First-principles data

Within GGA-PBE, monoclinic Cl1 La4 O4 P1 (C2/m) (on the lattice of Y4PO4Cl) (remark: doubtful) is found to have a hole mass (harmonic mean over directions) of 0.560 m_e.
Within DFT-LDA, rhombohedral Ni3 Pt1 Si4 (R3) (at 12 GPa) is found to have a lattice constant a of 6.368 Å, a lattice constant c of 7.679 Å, a density of 8.931 g/cm³, a mean distance to the nearest neighbour of 2.309 Å, a shortest distance from Ni to its first shell of neighbours of 2.287 Å and a longest distance from Ni to its first shell of neighbours of 2.879 Å.
rhombohedral ordered Zn0.5Cd0.5Ga0.5In1.5O4 (R3m) was studied in r²SCAN, where its density equals 6.723 g/cm³, its mean distance to the nearest neighbour equals 2.061 Å, its lattice constant a equals 6.357 Å, its lattice constant c equals 15.24 Å and its mean distance from the In site to its 6 nearest neighbours equals 2.170 Å.
Within LDA+U, cubic ordered PbHf0.5Ti0.5O3 (Fm-3m) is found to have a theoretical smallest direct gap of 2.465 eV.
A nanosheet of ordered In0.5Ga0.5S0.25Se0.75 (+0.75% biaxial strain in its plane) was studied in GGA-PBE (remark: doubtful), where its hole mass (harmonic mean over directions) equals 2.941 m_e.
When ZrSiO4 (I41/amd) is measured, the volume is 10.94 Å³/atom (diffraction). Within GGA-PBE, orthorhombic ZrSiO4 (zirconium(IV) silicate) (Cmmm) is found to have a volume of 10.5 Å³ per atom.
In experiments on unstrained CdS (P63mc), the volume is 25.12 Å³/atom (diffraction). Within Stillinger-Weber (force field), wurtzite cadmium monosulfide (+2.4% biaxial strain in the (0001) plane) is found to have a volume of 25.7 Å³ per atom.
trigonal ordered Ge0.5Sn0.5O2 (P-3m1) (at 2 GPa) was studied in GGA-PBE, where its theoretical band gap equals 1.47 eV.
Within DFT-LDA, cubic Bi1 Fe1 O6 Sr2 (Fm-3m) (remark: not the ground state) is found to have a largest spin moment on one atom of 2.393 μB.
B2 InLa was studied in PET-OMat-S (machine-learned potential), where its shear modulus (Hill average) equals 14.76 GPa, its Young's modulus (Hill average) equals 40.05 GPa, its elastic constant C11 equals 51.32 GPa, its elastic constant C12 equals 44.19 GPa, its elastic constant C44 equals 33.98 GPa and its Poisson's ratio (Hill average) equals 0.357.
Within AM05, orthorhombic Ag2 Cd1 Ge1 Se4 (Aem2) (remark: doubtful: it includes the strain energy of another functional's geometry) is found to have an energy relative to the I-4 order of 5.285 meV/atom.
In the lab, unstrained MgSe (zincblende, F-43m) shows a band gap of 4.0 eV. Within GW (G0W0 from PBE), rock salt magnesium selenide (Fm-3m) (+1.2% biaxial strain in the (111) plane) is found to have a theoretical band gap of 2.82 eV.
GeSiO4 (P21) (-1.5% biaxial strain in the (001) plane) was studied in GGA-PBEsol, where its lattice constant a equals 4.918 Å, its lattice constant b equals 4.958 Å, its lattice constant c equals 7.046 Å, its density equals 3.184 g/cm³, its mean distance to the nearest neighbour equals 1.665 Å and its shortest distance from Ge to its first shell of neighbours equals 1.744 Å.
PdAg2Cu3Sn2 (Pm) (-0.8% uniaxial strain along [100]) was studied in TPSS, where its density of states within about 0.2 eV of the Fermi level equals 0.315 states/eV per atom.
WC-type niobium(III) nitride (+2.25% biaxial strain in the (0001) plane) was studied in DFT-LDA, where its density of states within about 0.2 eV of the Fermi level equals 0.142 states/eV per atom, its energy relative to the unstrained cell equals 25.75 meV/atom and its mean in-plane stress, positive in tension equals 16.40 GPa.
Measurements on NaBr (rock-salt, Fm-3m) at ambient pressure find a band gap of 7.5 eV (approximate). Within HSE, NaCl-type sodium bromide (at 8 GPa) is found to have a theoretical smallest direct gap of 6.137 eV.